DFT results

Within HSEsol, a sheet of Sb4SeTe5 (C2/m) (2 layers) is found to have an ionization potential of 5.0 eV.
tetragonal WSi$_{2}$ was studied in PBEsol, where its lattice constant a equals 3.204 Å and its lattice constant c equals 7.817 Å. As measured, it has a = 3.211 Å.